Simulation summary

We ran r²SCAN on RuO2 (P42/mnm) (+1% uniaxial strain along [100]) (remark: doubtful: the k-mesh, or the interpolation on it, may be too coarse) and found that its EPC constant λ is 0.654.

When HfSiCSn (P3m1, #156) is calculated with HSE06, the DOS within ~0.2 eV of E$_F$ is 0.475 states/eV per atom and the mean Fermi velocity ⟨v$_F$⟩ is 3.279 10⁵ m/s.

We ran rMS-RPBEl on Pt$_5$GaP (P4/mmm, #123) and found that its mean atomic volume is 14.9 Å^3/atom.

We ran PET-MAD-S 1.6 (machine-learned potential) on CuAlSiSe4 (I-4) and found that its mean atomic volume is 23.3 Å^3/atom.

When In5PAsSb3 (Imm2) is calculated with r²SCAN+D4 (remark: doubtful: it includes the strain energy of another functional's geometry), the ΔE$_f$ is -0.25 eV atom⁻¹.

When ScPt$_2$Zn (P4/mmm, #123) is calculated with HSE06, the ΔE$_f$ is -1.13 eV atom⁻¹.

When MnNi5 (Cmmm) is calculated with vdW-DF-C09, the theoretical energy gap is 0.00 eV.

We ran HSE06 on AgIn3As2S2 (P-4m2) (at 3 GPa) and found that its lowest ω$_{opt}$(Γ) (< 0 if imaginary) is 35.65 cm⁻¹.

We ran PBEsol on AuBiF$_4$ (I4$_1$/amd, #141) and found that its m$_e$* is 1.72 m0.

We ran HSE12 on In$_2$BC$_2$ (I4/mmm, #139) and found that its K$_0$ is 124 GPa.

When MgLaPt (P4/nmm, #129) is calculated with PBEsol, the (ρλ)_ab is 11.54 10⁻¹⁶ Ω m², the (ρλ)_c is 24.81 10⁻¹⁶ Ω m², the ν$_H$ is 0.396, the v$_L$ (polycrystal) is 3.415 km/s, the isotropic aggregate V$_S$ is 1.418 km/s and the θ$_D$^el is 168.2 K.

We ran PET-OMat-S (machine-learned potential) on Ti$_2$Ta$_2$N$_3$ (I4/mmm, #139) and found that its ΔE$_f$ is -1.36 eV atom⁻¹.

We ran r²SCAN on ErMnIr4 (F-43m) (remark: not the ground state) and found that its DOS within ~0.2 eV of E$_F$ is 0.873 states/eV per atom, its DOS spin polarization near E$_F$ is -21.58 % and its largest single-site spin moment (m$_{max}$) is 4.297 Bohr magnetons.

We ran SevenNet-0 (machine-learned potential) on Ag$_2$POF$_5$ (Imm2, #44) and found that its ΔE$_f$ is -1.74 eV atom⁻¹.

We ran GW (G0W0 from HSE06) on alpha-cristobalite SiO2 (P41212) (+1% biaxial strain in the (001) plane, other dimensions held) and found that its theoretical direct band gap is 9.103 eV. As measured, unstrained SiO2 (P42/mnm) has an optical gap of 8.75 eV (single crystal, 290 K, optical absorption threshold).

When calcium scandate (CaSc$_2$O$_4$) (P2$_1$/m, #11) is calculated with HSE06, the theoretical energy gap is 5.67 eV.

We ran LAK on RuIr (P-6m2, #187) and found that its (ρλ)_ab is 5.235 10⁻¹⁶ Ω m² and its (ρλ)_c is 4.817 10⁻¹⁶ Ω m².

We ran DD-RSH-CAM on ZrSn2S4Se2 (P3m1) and found that its theoretical energy gap is 1.48 eV.

We ran PBEsol on LiScPb$_2$O$_6$ (R3, #146) (+1.6% uniaxial strain along [11-20]) and found that its lowest ω$_{opt}$(Γ) (< 0 if imaginary) is 117.6 cm⁻¹.

When Nb$_3$VS$_{10}$ (Pm, #6) is calculated with rVV10, the ΔE$_f$ is -0.83 eV atom⁻¹.

We ran PET-MAD-S 1.6 (machine-learned potential) on Sc$_2$TiN$_2$ (R-3m, #166) and found that its single-crystal elastic constant C44 is 30.91 GPa and its ν$_H$ is 0.277.

We ran r²SCAN on Ta4ON (I-4m2) and found that its room-temperature resistivity is 23.4 μΩ-cm.

We ran r²SCAN on Zr$_2$VMo$_2$ (R-3m, #166) (remark: without LO-TO splitting) and found that its top zone-centre optical mode is 228 cm⁻¹.

We ran HSE06 on IrIn6 (P4/mmm) (at 4 GPa) and found that its mean atomic volume is 22.7 Å^3/atom.